DFT results

PbCdTi2 (space group Pmmm), (001)-plane biaxial strain: +0.75% / GGA-PBE / distance from Pb to its farthest first-shell neighbor: 3.107 Å / strain perpendicular to the (001) plane: -0.524 %
rammelsbergite (nickel diarsenide), (001)-plane biaxial strain: +0.8% / rev-vdW-DF2 / atomic volume: 16.9 A^3/atom; vs measured: unstrained NiAs2 (Pnnm): volume 16.29 Å³/atom (diffraction)
AuPt (space group P-6m2) / DFT-LDA / DOS within ~0.2 eV of EF: 0.496 states/eV per atom / average Fermi velocity: 7.342 10⁵ m/s / modulus of rigidity (Hill average): 58.22 GPa / Young's modulus (Voigt–Reuss–Hill average): 161.8 GPa / total energy with respect to the CuPt structure type: 21.98 meV per atom
double perovskite AlLiNa2H6, uniaxial strain ∥ [110]: -1% / r²SCAN (remark: doubtful) / directionally averaged hole effective mass (harmonic mean): 0.638 m_e
cubic SbRb3 / BLYP / formation enthalpy: -0.51 eV/atom
CrCu2NaF7 (space group C2/c) / PBE+U / calculated k-mesh bandgap (can be wider than the actual bandgap, values under 0.1 eV given as 0): 0.00 eV
Zn5CdMg2Se8 (space group R3m), (0001)-plane biaxial strain: -1% / CHGNet 0.3.0 (machine-learned potential) / atomic volume: 24.9 A^3/atom
SnCu4As10 (space group R3m) / GGA-PBE / atomic volume: 23.1 A^3/atom
ReCr6O12 (space group R-3) / PBE+U / formation enthalpy: -2.16 eV/atom
Sn3ZnO4 (space group R3m) / DFT-LDA / calculated direct gap Eg,dir: 1.460 eV
γ-molybdenum monocarbide (space group P-6m2), +2.25% [1-100]/[11-20] shear strain / PW91 / DOS within ~0.2 eV of EF: 0.214 states/eV per atom / average Fermi velocity: 5.548 10⁵ m/s
TiSiC2 (space group P6_3mc), (0001)-plane biaxial strain: -2% / GGA-PBE / calculated direct gap Eg,dir: 0.777 eV
kesterite-type SnCu2MgS4, under uniaxial strain of +1.5% in the [001] direction, other dimensions fixed / GGA-PBEsol / effective mass of electrons: 0.08 m_e
GaSc2N3 (space group C2/c) / GGA-PBE / crystal density: 5.057 g/cc / average nearest-neighbour interatomic distance: 2.198 Å / a-axis length: 5.416 Å / b: 9.480 Å / c-axis lattice parameter: 5.451 Å / conventional unit cell angle β: 108.8 deg
CuSnPF (space group P4/mmm) / GGA-PBE / a-axis length: 3.974 Å / c-axis lattice parameter: 4.527 Å / crystal density: 5.394 g/cc / average nearest-neighbour interatomic distance: 2.264 Å / minimum first-shell coordination distance d_min of Sn: 2.264 Å / distance from Sn to its farthest first-shell neighbor: 2.264 Å
MnMgOS (space group Cm) / GGA-PBE / atomic volume: 14.0 A^3/atom